Computed values

| Formula | Symmetry | lab value | Theory | Computed smallest direct gap [eV] |
|---|---|---|---|---|
| BiSbSe2Te | R3m | BiSbSe2Te (tetradymite solid solution, R-3m): band gap 0.3 eV (77 K, scanning tunneling spectroscopy) | PBEsol | 0.307 |
| ScGa2N3 | P3m1 | - | GW (G₀W₀@PBE) | 3.101 |